C8H10N2O4 (P-1): calculated and measured properties

Volume: measured: 8.93 Å³/atom (100 K, diffraction) | calculated: r²SCAN+rVV10 8.5 Å³/atom